First-principles data

SrAg₂SiSTe₃ (Cm); MACE-MPA-0 (machine-learned potential); incompressibility 32 GPa
GaAl₂PBi₂ (Imm2); PET-MAD-S 1.6 (machine-learned potential); cell volume per atom 28 Å^3/atom
SrAg2GeSi (I4mm); PET-OMat-S (machine-learned potential); C44 41.69 GPa; Poisson's ratio (Hill) 0.264; longitudinal sound velocity vl (polycrystalline) 4.172 km s⁻¹; polycrystalline transverse sound velocity 2.363 km s⁻¹; Debye temperature from elastic constants 282.3 K
ordered Ga₀.₂Al₀.₈P (I4̄), -0.5% biaxial strain parallel to (110); HSE06 hybrid DFT; calculated band-gap energy 2.2 eV
RbIn₄I₅ (I4/m); DFT-LDA; cell volume per atom 39 Å^3/atom
Cs₂ZnCl₃F₂ (Amm2); optB88-vdW; E_f -2.1 eV atom⁻¹
InY4Zn2Al (R-3m); HSE06 hybrid DFT; calculated band-gap energy 0.0 eV
Ti₂InC (P6₃/mmc), -1.5% axial strain in the [0001] direction; r2SCAN+SOC; calculated band-gap energy 0.0 eV [experiment: unstrained Ti2InC (P63/mmc): band gap 0 eV (a metal, no gap)]
Al₄N₃P (P3m1); DFT-LDA; cell volume per atom 12 Å^3/atom
SrAg₂S₂ (I4/mmm); r2SCAN meta-GGA; polycrystalline shear modulus in the Voigt-Reuss-Hill approximation 19.14 GPa; polycrystalline Young's modulus (Hill) 52.29 GPa; C11 114.4 GPa; C12 42.52 GPa; C13 39.50 GPa
YAg₄Al (F4̄3m); HSE06 hybrid DFT (remark: doubtful: the average over energy may be far from the value at the Fermi level itself, and can even change the other way); average DOS within approximately ±0.2 eV of the Fermi level 0.126 states/eV per atom
Ca₃In₂Al (Cmmm); DFT (PBEsol) (remark: without LO-TO splitting); maximum zone-center phonon frequency (no LO-TO splitting) 221 cm⁻¹
H (Pa-3), at 4 GPa; HSE06+D3; ⟨dNN⟩ 0.742 Å; shortest center-to-vertex distance in the H coordination polyhedron 0.742 Å; first-shell H bond distance (max.) 0.742 Å
NiAs-type magnesium telluride, -1.5% biaxial strain parallel to (112̄0); r2SCAN meta-GGA; lowest optical phonon frequency at Γ (imaginary shown as negative) 96.34 cm⁻¹; average ε∞ 7.610; isotropically averaged refractive index n(λ → ∞) 2.759
Mg₂GeTe₄ (I4̄2m); DFT (PBEsol); incompressibility 22 GPa
Ta₄AuIn₃ (P4/mmm); DFT (PBEsol); average DOS within approximately ±0.2 eV of the Fermi level 0.536 states/eV per atom; polycrystalline shear modulus in the Voigt-Reuss-Hill approximation 55.32 GPa; polycrystalline Young's modulus (Hill) 149.0 GPa; C11 303.2 GPa; C12 61.93 GPa; C13 123.8 GPa
NiSiP₂ (P4̄m2); PET-OMat-S (machine-learned potential); E_f -0.3 eV atom⁻¹
SrCuO₂ (Cmcm), shear strain of +1.2% between the [010] and [001] directions; DFT (PBEsol); lowest optical phonon frequency at Γ (imaginary shown as negative) 83.00 cm⁻¹
PtZnAgSb (F-43m); AM05; calculated band-gap energy 0.0 eV
Ba2NiCu (Amm2); DFT (PBEsol); lowest optical phonon frequency at Γ (imaginary shown as negative) 58.50 cm⁻¹
strontium hexafluorozirconate (Fm3̄m); SevenNet-l3i5 (machine-learned potential); E_f -3.9 eV atom⁻¹
ordered Hf₁.₅Ti₀.₅Rh (P4mm); PET-OMAD-S (machine-learned potential); C44 72.45 GPa; Poisson's ratio (Hill) 0.328; longitudinal sound velocity vl (polycrystalline) 4.187 km s⁻¹; polycrystalline transverse sound velocity 2.120 km s⁻¹; Debye temperature from elastic constants 273.2 K
Au₂InSnSb₂ (R3m); DFT (PBEsol); calculated band-gap energy 0.0 eV
Ca₄Te₃O (Pm3̄m); SOGGA; cell volume per atom 28 Å^3/atom
LaHgHfAs₃ (P2₁/m); PET-OMat-S (machine-learned potential); incompressibility 60 GPa
In3Al2N2P3 (R3m); optB86b-vdW; cell volume per atom 19 Å^3/atom
HfTe4 (P4/mcc); LAK; cell volume per atom 34 Å^3/atom
In3As2Sb (Imm2); HISS; calculated band-gap energy 0.5 eV
MgCdHg2Te4 (I-42m); PET-OMAD-S (machine-learned potential); E_f -0.4 eV atom⁻¹
ordered Cd₀.₂₅Zn₀.₇₅Se (P4̄m2), +0.75% biaxial strain parallel to (110); r2SCAN meta-GGA; calculated smallest direct gap 1.478 eV [experiment: Cd0.25Zn0.75Se (alloy, F-43m): band gap 2.46 eV (film, 15 K, photoluminescence)]
gallium vanadate (P2/c); r2SCAN meta-GGA; electron band mass 1.58 m₀
IST (Immm), pressurized to 0.5 GPa; r2SCAN+SOC; cell volume per atom 29 Å^3/atom